Relaxed structures from a DFT study of Er on Si's site in SiC (F-43m); neutral

They can include metastable forms, forms that only their symmetry keeps from distorting, and reference structures, such as a clean host or a free molecule. Many lattices were held, and may come from another functional.

A supercell with the defect (32 C, 1 Er and 31 Si atoms, net moment 1 μB), relaxed in r2SCAN:
64
Lattice="0 8.7081 0 -8.7081 0 0 0 0 8.7081" pbc="T T T"
Si -4.358 -0.001 0.003
Si -6.501 2.196 0.028
Si -2.247 2.249 0.015
Si -8.706 4.359 0.003
Si -4.364 4.365 0.009
Si -2.195 6.502 0.028
C -3.261 1.087 1.09
C -5.42 3.287 1.093
C -1.085 3.263 1.09
C -7.616 5.441 1.092
C -3.286 5.421 1.093
C -5.439 7.618 1.092
C -7.476 1.22 1.232
C -1.219 7.478 1.232
Si -6.51 0.013 2.198
Si -8.68 2.196 2.208
Si -4.356 2.181 2.185
Si -6.527 4.357 2.182
Si -2.179 4.358 2.185
Si -4.355 6.528 2.182
Si -0.011 6.512 2.198
Si -2.195 8.682 2.208
C -5.422 1.089 3.286
C -1.087 1.089 3.267
C -7.616 3.287 3.289
C -3.268 3.27 3.264
C -5.441 5.442 3.268
C -1.087 5.424 3.286
C -7.616 7.618 3.27
C -3.286 7.617 3.289
Si -2.182 2.184 4.339
Si -8.7 4.365 4.345
Si -4.364 8.702 4.345
Si -8.706 -0.001 4.351
Si -6.523 2.181 4.353
Si -4.355 4.357 4.353
Si -6.527 6.528 4.354
Si -2.179 6.525 4.353
C -7.618 1.087 5.448
C -3.3 1.105 5.408
C -5.444 3.27 5.441
C -1.103 3.302 5.408
C -7.616 5.421 5.423
C -3.268 5.446 5.441
C -5.42 7.617 5.423
C -1.085 7.62 5.448
Si -8.694 2.249 6.461
Si -4.369 2.184 6.526
Si -6.523 4.358 6.529
Si -2.182 4.371 6.526
Si -8.68 6.502 6.514
Si -4.356 6.525 6.529
Si -6.501 8.682 6.514
Si -2.247 8.696 6.461
C -1.36 1.362 7.349
C -7.476 7.478 7.49
C -5.441 1.089 7.621
C -7.618 3.263 7.623
C -3.3 3.302 7.606
C -5.422 5.424 7.621
C -1.087 5.443 7.621
C -3.261 7.62 7.623
Er -0.088 0.089 8.621
Si -6.51 6.512 8.697

A supercell with the defect (108 C, 1 Er and 107 Si atoms, net moment 1 μB), relaxed in r2SCAN:
216
Lattice="0 13.0622 0 -13.0622 0 0 0 0 13.0622" pbc="T T T"
Si -4.358 0.001 -0.001
Si -10.848 2.199 0.029
Si -6.534 2.179 0.001
Si -2.253 2.254 0.011
Si -8.693 4.369 0.002
Si -4.381 4.381 0.006
Si -0.001 4.358 -0.001
Si -10.883 6.532 0.001
Si -6.534 6.534 0.002
Si -2.179 6.535 0.001
Si -13.059 8.709 0.003
Si -8.694 8.694 0
Si -4.369 8.693 0.002
Si -2.199 10.848 0.029
Si -6.532 10.883 0.001
Si -8.709 13.059 0.003
C -7.619 1.089 1.09
C -3.263 1.087 1.089
C -9.764 3.299 1.093
C -5.445 3.268 1.091
C -1.087 3.263 1.089
C -11.973 5.442 1.089
C -3.269 5.445 1.091
C -7.611 5.45 1.091
C -9.793 7.616 1.091
C -5.45 7.611 1.091
C -1.09 7.619 1.09
C -11.971 9.793 1.092
C -7.616 9.793 1.091
C -3.299 9.764 1.093
C -9.793 11.97 1.092
C -5.442 11.973 1.089
C -11.825 1.224 1.237
C -1.224 11.825 1.237
Si -10.857 0.014 2.205
Si -6.532 -0.001 2.179
Si -13.033 2.199 2.214
Si -8.702 2.181 2.186
Si -4.358 2.179 2.185
Si -10.878 4.362 2.184
Si -6.532 4.358 2.182
Si -2.179 4.359 2.185
Si -8.705 6.532 2.18
Si -4.358 6.533 2.182
Si 0.001 6.532 2.179
Si -10.883 8.707 2.179
Si -6.532 8.705 2.18
Si -2.181 8.702 2.186
Si -8.706 10.884 2.179
Si -4.361 10.878 2.184
Si -0.014 10.857 2.205
Si -2.199 13.034 2.214
C -9.764 1.089 3.299
C -5.445 1.089 3.269
C -1.088 1.088 3.268
C -11.97 3.299 3.299
C -7.615 3.27 3.271
C -3.266 3.266 3.268
C -9.792 5.447 3.271
C -5.443 5.443 3.268
C -1.089 5.445 3.269
C -11.971 7.616 3.27
C -7.619 7.619 3.268
C -3.271 7.615 3.271
C -9.794 9.794 3.268
C -5.447 9.791 3.271
C -1.089 9.763 3.299
C -11.971 11.97 3.269
C -7.616 11.971 3.27
C -3.299 11.969 3.299
Si -8.694 0 4.368
Si -10.876 2.181 4.36
Si -6.532 2.18 4.357
Si -2.176 2.176 4.356
Si -13.06 4.369 4.369
Si -8.706 4.357 4.356
Si -4.356 4.356 4.355
Si -10.882 6.532 4.357
Si -6.532 6.532 4.355
Si -2.179 6.532 4.357
Si -8.707 8.707 4.355
Si -4.357 8.706 4.356
Si 0 8.694 4.368
Si -10.883 10.884 4.356
Si -6.532 10.882 4.357
Si -2.181 10.877 4.36
Si -13.059 13.059 4.353
Si -4.369 13.06 4.369
C -11.972 1.089 5.444
C -3.269 1.09 5.445
C -9.792 3.27 5.447
C -5.445 3.269 5.441
C -1.09 3.269 5.445
C -7.619 5.444 5.443
C -3.269 5.445 5.441
C -9.794 7.619 5.443
C -5.445 7.619 5.443
C -11.971 9.793 5.447
C -7.619 9.794 5.443
C -3.271 9.791 5.447
C -9.793 11.971 5.447
C -1.09 11.972 5.444
C -7.612 1.09 5.451
C -11.971 5.45 5.451
C -1.09 7.612 5.451
C -5.45 11.971 5.451
Si -10.883 -0.001 6.53
Si -13.061 2.179 6.528
Si -8.705 2.18 6.53
Si -4.36 2.18 6.525
Si -10.88 4.358 6.53
Si -6.533 4.357 6.529
Si -2.18 4.36 6.525
Si -13.06 6.534 6.528
Si -8.707 6.532 6.53
Si -4.356 6.533 6.529
Si -10.882 8.705 6.53
Si -6.532 8.707 6.53
Si -2.179 8.706 6.53
Si -8.705 10.882 6.53
Si -4.358 10.881 6.53
Si 0.001 10.883 6.53
Si -6.534 13.06 6.528
Si -2.179 13.061 6.528
C -9.793 1.089 7.617
C -5.454 1.093 7.609
C -1.091 1.091 7.618
C -11.971 3.268 7.617
C -7.621 3.269 7.618
C -3.275 3.275 7.609
C -9.794 5.443 7.619
C -5.446 5.446 7.616
C -1.093 5.454 7.609
C -11.971 7.611 7.612
C -7.619 7.619 7.618
C -3.269 7.621 7.618
C -9.792 9.791 7.615
C -5.443 9.794 7.619
C -1.089 9.793 7.617
C -11.973 11.973 7.621
C -7.611 11.971 7.612
C -3.269 11.971 7.617
Si -0.001 0.001 8.704
Si -10.878 2.179 8.704
Si -6.537 2.18 8.702
Si -2.189 2.189 8.683
Si -13.056 4.381 8.681
Si -8.707 4.356 8.706
Si -4.36 4.361 8.702
Si -10.88 6.533 8.704
Si -6.533 6.533 8.706
Si -2.18 6.537 8.702
Si -13.06 8.693 8.693
Si -8.706 8.706 8.705
Si -4.356 8.707 8.706
Si -10.878 10.878 8.701
Si -6.532 10.881 8.704
Si -2.179 10.878 8.704
Si -8.693 13.06 8.693
Si -4.381 13.056 8.681
C -3.314 1.106 9.749
C -1.106 3.314 9.749
C -11.974 1.087 9.799
C -7.617 1.09 9.793
C -9.794 3.266 9.796
C -5.454 3.275 9.787
C -11.971 5.445 9.794
C -7.621 5.445 9.793
C -3.275 5.453 9.787
C -9.792 7.615 9.792
C -5.445 7.621 9.793
C -1.09 7.617 9.793
C -11.97 9.764 9.763
C -7.615 9.791 9.792
C -3.266 9.794 9.796
C -9.764 11.969 9.763
C -5.445 11.971 9.794
C -1.087 11.974 9.799
Si -13.051 2.254 10.809
Si -2.253 13.051 10.809
Si -8.706 2.176 10.886
Si -4.379 2.189 10.873
Si -10.878 4.359 10.883
Si -6.537 4.36 10.882
Si -2.189 4.379 10.873
Si -13.061 6.535 10.883
Si -8.705 6.532 10.883
Si -4.36 6.537 10.882
Si -10.876 8.702 10.881
Si -6.532 8.706 10.883
Si -2.176 8.707 10.886
Si -13.033 10.848 10.863
Si -8.702 10.877 10.881
Si -4.358 10.878 10.883
Si -10.848 13.034 10.863
Si -6.534 13.061 10.883
C -1.366 1.366 11.696
C -11.825 11.825 11.838
C -9.794 1.088 11.975
C -5.444 1.091 11.971
C -11.974 3.263 11.975
C -7.617 3.269 11.972
C -3.314 3.314 11.956
C -9.793 5.445 11.973
C -1.091 5.444 11.971
C -5.454 5.454 11.97
C -11.972 7.619 11.973
C -7.612 7.612 11.972
C -3.269 7.617 11.972
C -9.764 9.763 11.973
C -5.445 9.793 11.973
C -1.088 9.794 11.975
C -7.619 11.972 11.973
C -3.263 11.974 11.975
Er -0.087 0.087 12.975
Si -10.857 10.857 13.048

A supercell with the defect (32 C, 1 Er and 31 Si atoms, net moment 1 μB), relaxed in HSE06 with r2SCAN's correction to the forces for the k-mesh:
64
Lattice="0 8.6873 0 -8.6873 0 0 0 0 8.6873" pbc="T T T"
Si -4.347 -0.001 0
Si -6.485 2.191 0.026
Si -2.246 2.248 0.016
Si -8.685 4.349 0
Si -4.354 4.356 0.006
Si -2.19 6.486 0.026
C -3.254 1.082 1.088
C -5.408 3.277 1.089
C -1.084 3.253 1.088
C -7.599 5.425 1.089
C -3.279 5.406 1.089
C -5.427 7.598 1.089
C -7.465 1.213 1.225
C -1.216 7.459 1.228
Si -6.495 0.013 2.19
Si -8.66 2.191 2.201
Si -4.346 2.176 2.178
Si -6.511 4.346 2.174
Si -2.174 4.348 2.178
Si -4.344 6.513 2.174
Si -0.01 6.496 2.191
Si -2.189 8.662 2.202
C -5.412 1.085 3.277
C -1.087 1.085 3.259
C -7.599 3.277 3.281
C -3.262 3.26 3.256
C -5.43 5.428 3.259
C -1.086 5.41 3.277
C -7.599 7.598 3.262
C -3.279 7.598 3.281
Si -8.685 0 4.338
Si -6.508 2.176 4.339
Si -2.177 2.179 4.326
Si -4.345 4.347 4.34
Si -8.679 4.356 4.332
Si -6.511 6.513 4.341
Si -2.174 6.51 4.339
Si -4.354 8.681 4.332
C -7.601 1.082 5.434
C -3.295 1.101 5.394
C -5.433 3.26 5.427
C -1.102 3.293 5.394
C -7.599 5.406 5.41
C -3.262 5.432 5.427
C -5.408 7.598 5.41
C -1.084 7.6 5.434
Si -8.669 2.248 6.439
Si -2.246 8.671 6.439
Si -4.359 2.179 6.508
Si -6.508 4.348 6.512
Si -2.177 4.361 6.508
Si -8.66 6.486 6.496
Si -4.346 6.51 6.512
Si -6.485 8.661 6.496
C -1.365 1.365 7.322
C -7.465 7.462 7.474
C -5.43 1.085 7.602
C -7.601 3.253 7.605
C -3.295 3.293 7.586
C -5.412 5.41 7.603
C -1.087 5.428 7.602
C -3.254 7.6 7.605
Er -0.096 0.094 8.593
Si -6.495 6.497 8.674

A supercell with the defect (32 C, 1 Er and 31 Si atoms, net moment 1 μB), relaxed in PBEsol with r2SCAN's correction to the forces for the k-mesh:
64
Lattice="0 8.7165 0 -8.7165 0 0 0 0 8.7165" pbc="T T T"
Si -6.489 2.211 0.011
Si -2.192 6.515 0.011
C -3.27 1.083 1.085
C -5.421 3.296 1.095
C -1.088 3.251 1.081
C -7.629 5.442 1.087
C -3.286 5.426 1.086
C -5.447 7.619 1.089
C -1.217 7.491 1.22
C -7.423 1.259 1.289
Si -8.698 2.211 2.224
Si -4.356 2.18 2.18
Si -6.534 4.365 2.179
Si -2.182 4.356 2.176
Si -4.357 6.53 2.177
Si -0.012 6.516 2.19
Si -6.494 8.71 2.217
Si -2.203 8.69 2.201
C -5.421 1.091 3.295
C -1.092 1.084 3.266
C -7.621 3.297 3.295
C -3.273 3.269 3.263
C -5.449 5.446 3.269
C -1.093 5.425 3.279
C -7.626 7.618 3.27
C -3.294 7.619 3.286
Si -2.187 2.182 4.343
Si -2.184 6.528 4.347
Si -6.531 2.182 4.356
Si -8.713 4.374 4.352
Si -4.361 4.358 4.352
Si -6.536 6.53 4.359
Si -4.366 8.703 4.352
Si 0 8.71 4.351
C -7.63 1.085 5.442
C -3.308 1.098 5.409
C -5.453 3.271 5.444
C -1.107 3.302 5.41
C -7.631 5.429 5.434
C -3.277 5.447 5.441
C -5.435 7.622 5.43
C -1.095 7.618 5.44
Si -4.37 2.183 6.525
Si -0.002 2.229 6.466
Si -6.537 4.36 6.532
Si -2.186 4.371 6.526
Si -8.701 6.521 6.522
Si -4.367 6.53 6.53
Si -6.52 8.694 6.516
Si -2.241 8.699 6.468
C -1.345 1.309 7.363
C -7.52 7.513 7.511
C -5.449 1.086 7.624
C -7.633 3.253 7.627
C -3.307 3.302 7.609
C -5.442 5.431 7.626
C -1.093 5.443 7.623
C -3.273 7.619 7.622
Er -0.05 0.155 8.698
Si -2.245 2.231 8.706
Si -4.365 4.376 8.712
Si 0 4.359 8.711
Si -6.531 6.525 8.698
Si -4.361 8.711 8.711
